DFT results

ordered Hf0.5Zr0.5GeO4 (I-4m2, tetragonal), -1.5% biaxial strain in the (100) plane | PBEsol | cell volume per atom: 11.4 Å³ per atom
In3Ga2Sb5 (I-4m2) | PET-OMAD-S (machine-learned potential) | cell volume per atom: 32.1 Å³ per atom
CsMgCuSe2 (Cmme, orthorhombic) | DD-RSH-CAM | computed band-gap energy: 4.39 eV
ordered Ba0.5Sr0.5Sc2S2Se2 (C222, orthorhombic) | vdW-DF3-opt1 (remark: doubtful: the cell and its end members may not have kept one structure) | energy of mixing ΔE_mix (reference states: BaSc2S2Se2 and SrSc2S2Se2, both in space group Cccm): 0.956 meV/atom
TiFe4Au (F-43m, cubic) | r2SCAN (remark: doubtful) | lowest Γ-point phonon frequency excluding acoustic modes (imaginary reported as negative): 122.6 cm^-1
SnHfO3 (R3m, rhombohedral), started as R3c | r2SCAN | direction-averaged optical dielectric constant: 5.208 | mean long-wavelength refractive index: 2.282 | optical birefringence (extraordinary minus ordinary): -0.089
NaC2S2 (C2/m, monoclinic) | PBEsol (remark: doubtful) | direction-averaged optical dielectric constant: 5.029 | mean long-wavelength refractive index: 2.243
ScS (P-6m2) | r2SCAN | cell volume per atom: 18.1 Å³ per atom; vs measured: ScS (Fm-3m): volume = 17.23 Å³/atom (diffraction)
LiRuBi2O6 (R3, rhombohedral) | r2SCAN (remark: not the ground state) | formation energy from the elements: -1.38 eV per atom
Re2CoSn3 (Cmmm, orthorhombic), on the lattice of Mn2CoSn3 | r2SCAN (remark: doubtful: the cells may be in different spin or electronic states, so their differences needn't come from the stated change) | lowest Γ-point phonon frequency excluding acoustic modes (imaginary reported as negative): -44.60 cm^-1
Sc4S (R-3m), at 2 GPa | HISS | cell volume per atom: 22.3 Å³ per atom
Ta2Nb2GeSi (P4mm) | PBEsol (remark: without LO-TO splitting) | highest Γ-point phonon frequency: 397 cm^-1
zinc-blende GaN (F-43m) | HSE06 | computed band-gap energy: 3.00 eV; vs measured: band gap = 3.3 eV (zincblende, 0 K)
VCo3Al2 (P4/mmm), +2.4% uniaxial strain along [001] | HSE06 (remark: doubtful: the run may have ended in a false, metastable or unconverged electronic or spin state) | lowest Γ-point phonon frequency excluding acoustic modes (imaginary reported as negative): -314.8 cm^-1
B3 beryllium telluride | rSCAN | formation energy from the elements: -0.48 eV per atom
Na3InI5Cl (P1, triclinic) | PBEsol | G_VRH: 5.25 GPa | Young's modulus (Voigt–Reuss–Hill average): 14.19 GPa | highest Γ-point phonon frequency of the simulation cell: 194.4 cm^-1 | energy of mixing ΔE_mix (reference states: Na3InCl6 and Na3InI6, both in space group R-3): 5.368 meV/atom | Hill-averaged Poisson ratio: 0.352 | polycrystalline P-wave velocity: 2.384 km s⁻¹